Computed values

As2CV2 (space group #166) (+0.75% biaxial strain in the (0001) plane) was studied in rev-vdW-DF2, where its V/N equals 14.9 Å3/atom.

Within PBEsol, RbCdInI4Br2 (space group C2) (-0.75% biaxial strain in the (001) plane) is found to have a V/N of 41.0 Å3/atom.

Within HSE06, NiO4PbRb2 (space group #10) is found to have a net magnetization of 0.25 μB/atom.

Within PET-OMat-S (machine-learned potential), Sc6MnAs2 (space group P-62m) is found to have a min. optical phonon freq. at Γ (imag. as negative) of 116.3 1/cm.

Within PET-MAD-S 1.6 (machine-learned potential), Ag2CaSe4 (space group #88) (remark: doubtful: it relaxed to a cell whose proportions differ from the given one's by over 8%) is found to have a V/N of 25.5 Å3/atom.

Within rev-vdW-DF2, Mg3O6Sn2Zn (space group #99) (at 3 GPa) is found to have a V/N of 14.5 Å3/atom.

Br2Ca3ClP (space group #123) (on the lattice of Ca3AsClBr2) was studied in DD-r2SCANH, where its calculated minimum direct energy gap equals 3.333 eV.

Sr2Bi2O2Se3 (space group C2/m) (at 4 GPa) was studied in HSE06, where its V/N equals 22.9 Å3/atom. Experimentally, Sr2Bi2O2Se3 (P21/c) at ambient pressure has a volume of 24.33 Å³/atom (295 K, diffraction).

ordered Cs0.75Rb0.25Cl (space group #229) was studied in rev-vdW-DF2, where its min. optical phonon freq. at Γ (imag. as negative) equals 32.83 1/cm.

Within PBEsol, Cs2HI (space group #127) (+1% biaxial strain in the (001) plane, other dimensions held) (remark: without LO-TO splitting) is found to have a highest phonon wavenumber at q = 0 (without LO–TO splitting) of 606 1/cm.

Within HSE06, Si3TeO8 (space group C2) (on the lattice of TeSe3O8) is found to have a calculated minimum direct energy gap of 4.428 eV.

Within PET-OMat-S (machine-learned potential), Ag5WZn4 (space group #123) is found to have a single-crystal elastic constant C44 of 40.78 GPa, a polycrystalline Poisson's ratio ν (Hill average) of 0.391, a polycrystalline P-wave velocity of 3.586 km s⁻¹, a transverse acoustic velocity v_T in polycrystalline form of 1.519 km s⁻¹ and a Debye temperature (elastic) of 202.0 K.

Within HSE06, Be2STe3Zn2 (space group #160) is found to have a heat of formation of -0.63 eV atom⁻¹.

Within HSE06, Ga3La2Zn5 (space group #115) (remark: without LO-TO splitting) is found to have a highest phonon wavenumber at q = 0 (without LO–TO splitting) of 215 1/cm.

NbSTe3Zr (space group #156) was studied in rVV10, where its heat of formation equals -0.73 eV atom⁻¹.

Fe6O (space group #162) was studied in vdW-DF-cx, where its density of electronic states g(E) within roughly 0.2 eV on either side of the Fermi level equals 1.180 states/eV per atom, its spin polarization ratio near the Fermi energy equals -23.48 % and its largest single-site spin moment (m_max) equals 2.507 Bohr magnetons.

Within LDA, AlGa4N6P (space group #146) (remark: doubtful: it includes the strain energy of another functional's geometry) is found to have a heat of formation of -0.69 eV atom⁻¹.

Within PBEsol+DMFT, GaNiZr (space group #189) is found to have a largest long-lived d-shell local moment in the paramagnetic state of 0.052 Bohr magnetons, a largest instantaneous d-shell magnetic moment of 1.049 Bohr magnetons and a mass enhancement factor of 1.103.

F6KOs (space group #148) was studied in r2SCAN+SOC, where its net magnetization equals 0.37 μB/atom.

Ge2H6O2S (space group #63) was studied in GW (G₀W₀@HSE06), where its calculated energy band gap equals 5.69 eV.

O4Os (space group #15) (at 1.5 GPa) was studied in HSE06+D3 (remark: doubtful: two programs disagree under rev-vdW-DF2), where its calculated minimum direct energy gap equals 4.620 eV.

La3Ni2S6 (space group #139) (+2.4% biaxial strain in the (001) plane) was studied in r2SCAN+rVV10+SOC, where its calculated energy band gap equals 0.00 eV.

Within HSE06, Zr2FeIr2CoAl2 (space group P-4m2) (+1.5% uniaxial strain along [001], other dimensions held) is found to have a calculated energy band gap of 0.00 eV.

Within mBJ, HgMgO6Sn2 (space group #146) is found to have an electron band mass of 0.32 mₑ.

ScRu2BP (space group Cmcm) (on the lattice of YRu2BP) was studied in HISS, where its density of electronic states g(E) within roughly 0.2 eV on either side of the Fermi level equals 0.346 states/eV per atom.

CPSc3 (space group #63) was studied in r2SCAN, where its a equals 3.522 Å, its cell length b equals 11.07 Å, its cell length c equals 8.531 Å, its mass per unit volume equals 3.551 g/cm³ and its avg. NN distance r_NN equals 2.363 Å.

C2H6Cd (space group #14) was studied in rev-vdW-DF2, where its V/N equals 10.8 Å3/atom. In experiments on it, the volume is 11.16 Å³/atom (150 K, diffraction).

Within HSE06, CoGeMn (space group #107) (remark: doubtful: it relaxed to a cell whose proportions differ from the given one's by over 8%) is found to have a heat of formation of -0.15 eV atom⁻¹.

Se5V2 (space group #11) was studied in r2SCAN+D3(BJ), where its heat of formation equals -0.49 eV atom⁻¹.

Within r2SCAN, MnRh (space group #221) (spins 120° spiral) is found to have a density of electronic states g(E) within roughly 0.4 eV on either side of the Fermi level of 0.763 states/eV per atom, a largest single-site spin moment (m_max) of 3.881 Bohr magnetons and an energy difference ΔE with respect to the FM-initialised solution of 36.48 meV per Mn atom. Experimentally, MnRh (tetragonal CuAu (L1_0) type, P4/mmm) has an ordered moment of 2.3 μB (for Mn, 77 K, neutron diffraction).

Within r2SCAN, Al6GaP8Sc (space group #156) is found to have a V/N of 21.1 Å3/atom.

massicot (OPb) (-1% uniaxial strain along [010]) was studied in DD-RSH-CAM, where its calculated minimum direct energy gap equals 3.529 eV and its optical transition energy (median) equals 6.318 eV. Measurements on unstrained OPb (P4/nmm) find a smallest direct gap of 2.84 eV (300 K, optical absorption).